formula; symmetry; system; experiment; functional; remark; result
Hf3NbC4; Cmmm; -; -; r²SCAN+rVV10; -; mean density of states in a window of roughly ±0.2 eV centred on E_F 0.189 states/eV per atom
CaFe₂SiP; I4mm; -; -; DFT-HSE06; -; mean density of states in a window of roughly ±0.2 eV centred on E_F 0.368 states/eV per atom
PdNiGe; P4/nmm; +1.5% uniaxial deformation along [110], cell otherwise fixed; -; LDA (VWN); -; mean density of states in a window of roughly ±0.2 eV centred on E_F 0.176 states/eV per atom
MgAg₆Al; P4/mmm; -; -; DFT-HSE06; -; mean density of states in a window of roughly ±0.2 eV centred on E_F 0.289 states/eV per atom
Ti2InAl; I-4m2; -; -; SCAN; -; "mean density of states in a window of roughly ±0.2 eV centred on E_F 0.473 states/eV per atom; mean Fermi speed 2.652 10⁵ m/s"
TiAl3-type Pd₃In; -; -; -; HSE12s; -; "mean density of states in a window of roughly ±0.2 eV centred on E_F 0.258 states/eV per atom; mean Fermi speed 9.793 10⁵ m/s"
Ti₂TaZrN₄; I4/mmm; -; -; DFT-PBEsol; -; "mean density of states in a window of roughly ±0.2 eV centred on E_F 0.418 states/eV per atom; G_VRH 181.1 GPa; Young's modulus (Voigt–Reuss–Hill average) 453.3 GPa; C11 671.8 GPa; C12 115.4 GPa; C13 118.9 GPa"
L10 NbIr; -; -; -; vdW-DF3-opt1; -; "mean density of states in a window of roughly ±0.2 eV centred on E_F 0.802 states/eV per atom; mean Fermi speed 6.309 10⁵ m/s"
Ta₆AgPd₃; Amm2; -; -; DFT-HSE06; doubtful; mean density of states in a window of roughly ±0.2 eV centred on E_F 0.446 states/eV per atom
ScPt2Si2; C2/m; -; -; AM05; -; mean density of states in a window of roughly ±0.2 eV centred on E_F 0.328 states/eV per atom
La₂PtCuP₂; P6̄m2; -; -; rMS-RPBEl; -; mean density of states in a window of roughly ±0.2 eV centred on E_F 0.715 states/eV per atom
LiCuC₂; P4/mmm; -; -; DFT-PBEsol; -; "mean density of states in a window of roughly ±0.2 eV centred on E_F 0.057 states/eV per atom; G_VRH 27.08 GPa; Young's modulus (Voigt–Reuss–Hill average) 70.01 GPa; C11 62.00 GPa; C12 6.88 GPa; C13 1.58 GPa"
Au; -; -3% axial strain in the [001] direction; unstrained Au (Fm-3m): plasma energy = 8.6 eV (Drude model), plasma energy = 8.7 eV; r²SCAN+SOC; -; "mean density of states in a window of roughly ±0.2 eV centred on E_F 0.282 states/eV per atom; mean Fermi speed 13.61 10⁵ m/s; ħω_p (directional average) 8.923 eV; unscreened plasma energy in the basal plane 8.948 eV; ħω_p,c 8.872 eV; direction-averaged ρλ 8.490 10⁻¹⁶ Ω m²"
CaF2-type CoSi₂; -; -3% axial strain in the [111] direction; -; LAK; -; "mean density of states in a window of roughly ±0.2 eV centred on E_F 0.326 states/eV per atom; mean Fermi speed 7.661 10⁵ m/s; elastic strain energy 9.567 meV atom⁻¹; uniaxial normal stress (compression negative) -8.148 GPa"
RuGe; P6/mmm; on the lattice of FeGe; -; DFT-r2SCAN; -; "mean density of states in a window of roughly ±0.2 eV centred on E_F 0.641 states/eV per atom; spin polarization near the Fermi level -30.73 %; maximum site-projected spin moment 0.877 μB"
ordered Hf₀.₅Ti₀.₅SeTe; P2/m; -1% axial strain in the [010] direction; -; r²SCAN-L; -; mean density of states in a window of roughly ±0.2 eV centred on E_F 0.252 states/eV per atom
niggliite (PtSn); -; (0001) biaxial strain, ε = -0.75%; -; revTPSS; -; "mean density of states in a window of roughly ±0.2 eV centred on E_F 0.350 states/eV per atom; mean Fermi speed 10.06 10⁵ m/s; elastic strain energy 1.939 meV atom⁻¹; avg. in-plane stress (+ = tension) -2.133 GPa"
BaPdSb; P6̄m2; lattice parameters set to BaPdAs values; -; DFT-PBEsol; -; "mean density of states in a window of roughly ±0.2 eV centred on E_F 0.602 states/eV per atom; mean Fermi speed 4.704 10⁵ m/s; ħω_p (directional average) 4.487 eV; unscreened plasma energy in the basal plane 5.375 eV; ħω_p,c 1.615 eV; direction-averaged ρλ 16.82 10⁻¹⁶ Ω m²"
AgNi₂In; P6₃/mmc; lattice parameters set to MgNi₂In values; -; DFT-PBEsol; doubtful: the average over energy may be far from the value at the Fermi level itself, and can even change the other way; mean density of states in a window of roughly ±0.2 eV centred on E_F 0.656 states/eV per atom
Pb₂TiS₃Se₃; P3m1; lattice parameters set to Sn₂TiS₃Se₃ values; -; rVV10; -; mean density of states in a window of roughly ±0.2 eV centred on E_F 0.451 states/eV per atom
Ca₂IrSi; Amm2; -; -; LDA+SOC; -; "mean density of states in a window of roughly ±0.2 eV centred on E_F 0.526 states/eV per atom; mean Fermi speed 3.676 10⁵ m/s"
VZn; P2₁/m; lattice parameters set to VCu values; -; DFT-PBEsol; -; "mean density of states in a window of roughly ±0.2 eV centred on E_F 0.827 states/eV per atom; ħω_p (directional average) 4.726 eV; direction-averaged ρλ 7.908 10⁻¹⁶ Ω m²"
TiTaSnSe₆; P3m1; -; -; HSE03; -; mean density of states in a window of roughly ±0.2 eV centred on E_F 0.277 states/eV per atom
V₂WC₂; R3m; -; -; rVV10; -; mean density of states in a window of roughly ±0.2 eV centred on E_F 0.680 states/eV per atom
Ag2CuAl; Imm2; -; -; DFT (LDA); -; "mean density of states in a window of roughly ±0.2 eV centred on E_F 0.280 states/eV per atom; mean Fermi speed 10.46 10⁵ m/s"
L10 CoPt; P4/mmm; +2.4% uniaxial strain along [110]; CoPt (P4/mmm): ordered moment = 1.7 μB (for Co, on a powder); r²SCAN+SOC; -; "mean density of states in a window of roughly ±0.2 eV centred on E_F 0.832 states/eV per atom; maximum site-projected spin moment 2.166 μB; magnitude of the largest atomic orbital magnetic moment 0.068 μB"
Pt₂CuIn; Fm3̄m; -; -; BEEF-vdW; -; "mean density of states in a window of roughly ±0.2 eV centred on E_F 0.459 states/eV per atom; mean Fermi speed 7.351 10⁵ m/s"
NiAs-type IrSb; -; -; -; DFT-PBEsol; -; "mean density of states in a window of roughly ±0.2 eV centred on E_F 0.475 states/eV per atom; mean Fermi speed 7.740 10⁵ m/s; G_VRH 65.81 GPa; Young's modulus (Voigt–Reuss–Hill average) 176.1 GPa; C11 246.0 GPa; C12 158.3 GPa"
Zr2AuAg; Cmmm; on the lattice of Zr2AuZn; -; DFT-r2SCAN; -; "mean density of states in a window of roughly ±0.2 eV centred on E_F 0.886 states/eV per atom; mean Fermi speed 5.459 10⁵ m/s; ħω_p (directional average) 6.673 eV; direction-averaged ρλ 6.994 10⁻¹⁶ Ω m²"
BiSbAs₂; R3m; +1% uniaxial deformation along [11̄00], cell otherwise fixed; -; rVV10; -; "mean density of states in a window of roughly ±0.2 eV centred on E_F 0.173 states/eV per atom; elastic strain energy 0.695 meV atom⁻¹; uniaxial normal stress (compression negative) 0.754 GPa"
CSi₃; P6̄m2; +2.25% (0001) biaxial strain, out-of-plane dimension fixed; -; GFN1-xTB (tight binding); -; "mean density of states in a window of roughly ±0.2 eV centred on E_F 0.057 states/eV per atom; elastic strain energy 12.13 meV atom⁻¹; avg. in-plane stress (+ = tension) 5.173 GPa"
HfZr2MoN4; Pmmm; -; -; DFT-r2SCAN; -; mean density of states in a window of roughly ±0.2 eV centred on E_F 0.345 states/eV per atom